r2SCAN gives Y3Cu4Si4 (space group Immm, #71) a volume of 17 Å³/atom.
SevenNet-l3i5 (machine-learned potential) gives Zn3CuO4 (space group Pm-3m, #221) a volume of 10 Å³/atom.
PBEsol gives Zr5NbC5 (space group C2/m, #12) a volume of 13 Å³/atom.
r2SCAN gives InGa4As4Sb (space group Cm, #8) a volume of 25 Å³/atom.
r2SCAN gives Pb4Bi2IBr (space group P2/m, #10) a volume of 36 Å³/atom.
PBEsol gives Sc8Sn3GeSe4 (space group R-3m, #166) a volume of 22 Å³/atom.
PET-OMAD-S (machine-learned potential) gives ellisite (Tl3AsS3) a volume of 26 Å³/atom. Experiment gives it a volume of 26.41 Å³/atom (diffraction).
r2SCAN predicts that CoGe2 (space group C2/m) has a volume of 14 Å³/atom.
PBEsol predicts that AgCuSn (space group F-43m, #216) has a volume of 19 Å³/atom.
MACE-MPA-0 (machine-learned potential) gives BaSrTi2Sn4O12 (space group I4mm, #107) (remark: doubtful: it relaxed to a cell whose proportions differ from the given one's by over 8%) a volume of 14 Å³/atom.
r2SCAN predicts that BaCa3Mg4P4H4 (space group I4mm, #107) has a volume of 19 Å³/atom.
PBEsol gives Sc3Pd2 (space group P4/mmm) a volume of 19 Å³/atom.
SevenNet-l3i5 (machine-learned potential) gives Fe3Co3Ni (space group R3m, #160) a volume of 11 Å³/atom.
PBEsol gives ordered MgS0.5Se0.5 (space group Pmn2_1, #31) a volume of 24 Å³/atom.
MS-PBEl gives Ti2MoNi (space group P4/mmm) a volume of 15 Å³/atom.
PBEsol gives corundum-type titanium sesquioxide (space group R-3c, #167) a volume of 10 Å³/atom. In the lab, it shows a volume of 10.53 Å³/atom (diffraction).